{"compound": "H2 K1 Na1 Te2", "space_group": "Pm, No. 6", "system": "uniaxially strained by +2.4% along [010]", "method": "GLLB-SC", "hole mass (harmonic mean over directions) [m_e]": 0.828}
{"compound": "PbSnO3", "space_group": "Pm-3m", "system": "at 10 GPa", "method": "RPBE", "volume [Å³/atom]": 13.8, "expt.": "PbSnO3 (Fd-3m) at ambient pressure: volume 15.39 Å³/atom (diffraction)"}
{"compound": "Mn₅C₂ (manganese carbide)", "space_group": "C2/c, No. 15", "system": "under biaxial strain of +1.5% in the (001) plane", "method": "PBEsol", "density of states within about 0.4 eV of the Fermi level [states/eV per atom]": 1.100, "energy relative to the unstrained cell [meV/atom]": 6.775, "mean in-plane stress, positive in tension [GPa]": 8.620}
{"compound": "Al4 S2 Se1 Te1", "space_group": "P3m1, No. 156", "system": "under biaxial strain of +1.5% in the (0001) plane", "method": "LDA", "computed smallest direct gap [eV]": 1.204}
{"compound": "Nb1 S1 Se1", "system": "2D sheet", "method": "GFN1-xTB (tight binding)", "remark": "without LO-TO splitting", "top optical phonon [cm-1]": 327}
{"compound": "Ge1 Mg1 N2", "space_group": "P3m1, No. 156", "system": "under biaxial strain of +1% in the (0001) plane", "method": "PBE", "volume [Å³/atom]": 12.5}
{"compound": "hexagonal diamond Si", "system": "uniaxially strained by +1.2% along [1-100]", "method": "modified Tersoff (force field)", "volume [Å³/atom]": 20.2, "expt.": "unstrained Si (Fd-3m): volume 20.02 Å³/atom (298 K, diffraction)"}
{"compound": "Ta5WC6", "space_group": "Cmmm", "method": "WC", "volume [Å³/atom]": 10.9}